GGA-PBEsol predicts that a S atom occupying a C lattice site in C2 Ta1 Ti1 (#166) (25% S) has an a of 3.145 Å, a cell length c of 16.36 Å, a doped-site bond distance d$_{avg}$, averaged over the 6 nearest neighbours of 2.585 Å and a relative change in mean atomic volume of 11.65 %.
r²SCAN gives the Ir1 Ni1 Si2(100) surface (#31) (3.4 Å film) a work function of 4.60 eV.
LDA predicts that an atomically thin sheet of C1 Si1 (#187) (2 layers) (remark: doubtful) has a conduction band minimum below the vacuum level of 3.04 eV. Experiment gives C1 Si1 (4H, P63mc) an electron affinity of 3.2 eV.
rev-vdW-DF2 predicts that Al4 Cu1 Ru1 (#166) has a density of states within about 0.4 eV of the Fermi energy of 0.387 states/eV per atom.
PBEsol0 gives ordered SrZr$_{0.5}$Ti$_{0.5}$O$_{3}$ (#87) a computed maximum gap around the Fermi energy of 4.970 eV and a computed E$_{LUMO}$ − E$_{HOMO}$ of 4.970 eV.
GGA-PBEsol predicts that the neutral Si vacancy (next to 9 Si, 3 Ti and 2 W) in Si4 Ti1 W1 (#22) (36-atom cell, from the pure elements) has an E$_{f}$ of 1.72 eV.
GGA-PBEsol gives the (110) surface of chalcopyrite ZnSnAs2 (I-42d) (8.3 Å film) a VBM depth below vacuum of 4.87 eV.
GGA-PBEsol gives LiNbO3-type MgTiO$_{3}$ a density of 3.929 g/cc, an average nearest-neighbor distance of 1.890 Å, an a of 5.068 Å, a cell length c of 13.70 Å and a mean bond length at the Ti site for 6-fold coordination of 1.989 Å. Experiment gives it a = 5.077, c = 13.716 Å (LiNbO3-type, quenched from 21 GPa and 1600 °C, measured at ambient pressure, powder X-ray diffraction). Experiment gives MgTiO3 (R-3) a density of 3.91 g/cm³ (single crystal, synthetic crystals, specific gravity).
r²SCAN gives the B3 Fe4(001) surface (#15) (3.7 Å film) (remark: doubtful) a work function of 4.55 eV.
PET-OMAD-S (machine-learned potential) gives the neutral Nb vacancy in C4 Nb1 Zr3 (#166) (32-atom cell, from the pure elements) an E$_{f}$ of 7.92 eV.
WC gives Ag1 S3 Ta1 (#63) a density of states within about 0.2 eV of the Fermi energy of 0.038 states/eV per atom.
PW91 predicts that the beta-Ga$_{2}$O$_{3}$(100) surface (17.9 Å film) (remark: doubtful: it includes the strain energy of another functional's geometry) has a surface energy per unit area of 0.45 J m-2.
GGA-PBE gives a neutral N-on-C antisite in HfZr2CN2 (P-3m1) (24-atom cell) a density of states within about 0.4 eV of the Fermi energy of 0.299 states/eV per atom.
r²SCAN gives SrCu4As2 (R-3m) (remark: doubtful: it includes the strain energy of another functional's geometry) a formation energy per atom of -0.41 eV per atom.
LDA gives an atomically thin sheet of Hf1 S2 Sn3 Te6 a density of states within about 0.4 eV of the Fermi energy of 0.372 states/eV per atom.
HSE06@PBE gives an atomically thin sheet of ordered WS$_{1.5}$Se$_{0.5}$ (#6) (1 layer) (remark: doubtful) a conduction band minimum below the vacuum level of 3.58 eV.
GGA-PBE gives the neutral Zn vacancy in ordered Cd$_{0.25}$Mg$_{0.25}$Zn$_{0.5}$Se$_{0.5}$Te$_{0.5}$ (#35) (32-atom cell) (remark: doubtful: the moment doesn't fit the electron count, so bands are partly filled on this k-mesh) a net spin magnetisation per cell of 0.506 Bohr magnetons and a maximum site-projected spin moment of 0.047 Bohr magnetons.
GGA-PBE predicts that the cubic ZrN(110) surface (9.6 Å film) (remark: doubtful: it includes the strain energy of another functional's geometry) has a surface energy per unit area of 2.52 J m-2.
LDA predicts that a neutral Li interstitial in Ga2 N3 Sc1 (#156) (48-atom cell) has a largest host-atom relaxation distance of 0.109 Å.
r²SCAN gives a Ge atom occupying a Si lattice site (next to 4 Hf and 4 Si) in Hf1 Si2 (#15) (1 in 20) an a of 3.662 Å, a cell parameter along the b axis of 14.62 Å, a cell length c of 3.642 Å, a doped-site bond distance d$_{avg}$, averaged over the 8 nearest neighbours of 2.712 Å and a relative change in mean atomic volume of 0.430 %.
GGA-PBEsol predicts that ordered Zr$_{0.25}$Ti$_{0.75}$Si$_{2}$ (#38) has a density of states within about 0.4 eV of the Fermi energy of 0.285 states/eV per atom.
rSCAN gives an atomically thin sheet of Hg1 S2 Sn1 (#160) (3 layers) a computed energy band gap of 0.00 eV.
LDA gives hcp Pb (#194) an atomic volume of 29.2 Å³/atom. Measurements on Pb (P63/mmc) find a volume of 29.31 Å³/atom (diffraction).
GGA-PBEsol gives a Ge atom occupying a Sb lattice site (next to 3 Al and 1 Ga) in Al1 As1 Ga2 Sb2 (#156) (1 in 8) an a of 4.203 Å, a cell length c of 10.34 Å, a doped-site bond distance d$_{avg}$, averaged over the 4 nearest neighbours of 2.454 Å and a relative change in mean atomic volume of -1.926 %.